| formula | symmetry | system | functional | remark | theoretical band gap [eV] | measured |
|---|---|---|---|---|---|---|
| Pb3CdS4 | Pmmm | +2% biaxial strain in the (001) plane, other dimensions held | revPBE | - | 0.4 | - |
| TiZrS₄ | P3m1, No. 156 | +1.5% uniaxial strain along [11-20], other dimensions held | GLLB-SC | - | 0.9 | - |
| Ni2ZnGa | Pmm2 | +1.5% uniaxial strain along [001], other dimensions held | PBE | - | 0.0 | - |
| ZrSn₃C₄ | P4̄3m, No. 215 | - | HSE06@PBE | - | 2.7 | - |
| tin dioxide | P4₂/nmc, No. 137 | - | PBE | - | 1.0 | SnO2 (phase not stated): band gap 3.5 eV (before swift heavy ion irradiation) |
| Cd₅S₄Se | Imm2, No. 44 | +1.2% uniaxial strain along [001] | PBEsol | - | 0.8 | - |
| TiSnS₂Se₂ | - | 2D slab, on the lattice of HfSnS2Se2 | HSE06 | - | 0.0 | - |
| ScBiAl₂O₆ | R3, No. 146 | +3% biaxial strain in the (0001) plane, other dimensions held | HSE06 | - | 4.2 | - |
| MgCd₃Zn₂O₆ | P3m1, No. 156 | - | HSE06@PBE | - | 1.4 | - |
| LiF₂H | R3̄m, No. 166 | +2% biaxial strain in the (0001) plane | PBE0@PBE | - | 10.9 | - |
| hexagonal rubidium antimonide | P6₃/mmc, No. 194 | -3% uniaxial strain along [1-100] | PBE0@PBE | - | 1.3 | unstrained Rb3Sb (β, cubic): band gap 1.0 eV |
| MgZn₂S₂Se | P3m1, No. 156 | - | PBEsol+D3(BJ) | - | 1.8 | - |
| wurtzite SiGe | P6₃mc, No. 186 | - | PBE | - | 0.4 | Si0.5Ge0.5 (alloy, amorphous): optical gap 1.45 eV (film, hydrogenated a-Si,Ge:H, about 50 at.% Ge, glow discharge, Tauc plot) |
| BaFBr | P4/nmm | on the lattice of SrFBr | WC | - | 4.1 | - |
| Cd₂SeTe | P3m1, No. 156 | -1% uniaxial strain along [1-100] | HSE06 | - | 0.8 | - |
| InGaAlAs₃ | Imm2, No. 44 | - | SCAN | - | 0.8 | - |
| SnSi2O6 | C2 | - | PBE0 | - | 5.8 | - |
| Sn₃GeSi₂N₈ | Pm, No. 6 | +3% biaxial strain in the (001) plane | HSE06@PBE | - | 2.5 | - |
| S | P3221 | at 1.5 GPa | B3LYP | - | 2.8 | S (Fddd) at ambient pressure: band gap 2.6 eV (300 K) |
| BaSrTiRuO₆ | P4mm, No. 99 | -2.25% biaxial strain in the (110) plane | vdW-DF2 | - | 0.0 | - |
| fluorite-type barium fluoride | - | -2% biaxial strain in the (110) plane | HSE06@PBE | - | 8.7 | unstrained BaF2 (Fm-3m): band gap 10.5 eV |
| IrRh | Pmmm, No. 47 | -1.5% uniaxial strain along [001], other dimensions held | PBE | - | 0.0 | - |
| TiHf₂NbSi₄ | Pmmm, No. 47 | +3.6% shear strain between [010] and [001] | PBEsol | - | 0.0 | - |
| palladium | - | - | vdW-DF2 | - | 0.0 | band gap 0 eV (a metal, no gap) |
| Ga₂AsBi | P4̄m2, No. 115 | -2.25% biaxial strain in the (110) plane, other dimensions held | HSE06 | - | 0.2 | - |
| HfZrSe₄ | Pc, No. 7 | - | PBE0@PBE | - | 1.8 | - |
| SrRuSe₃ | Imma, No. 74 | - | HSE06 | - | 0.0 | - |
| SrLa₂HfO₆ | P2₁/c, No. 14 | +3.6% shear strain between [001] and [010] | r²SCAN | - | 5.1 | - |
| GaAlO3 | P21 | +1.5% uniaxial strain along [100], other dimensions held | HSE06@PBE | - | 5.1 | GaAlO3 (alloy, R-3c): band gap 6.45 eV (film, XPS energy-loss onset) |
| InGaAl₂N₄ | P3m1, No. 156 | - | GW (G₀W₀@PBEsol) | - | 2.3 | - |
| Heusler FeCo₂Ge | Fm3̄m, No. 225 | at 7.5 GPa | PBE | - | 0.0 | - |
| MoSSe | P6₃mc, No. 186 | +1.5% biaxial strain in the (0001) plane | GFN1-xTB (tight binding) | doubtful: it relaxed to a cell whose proportions differ from the given one's by over 8% | 0.9 | MoSSe (P3m1): optical gap 1.78 eV (film, 1 layer, 0 K, photoluminescence of the neutral exciton) |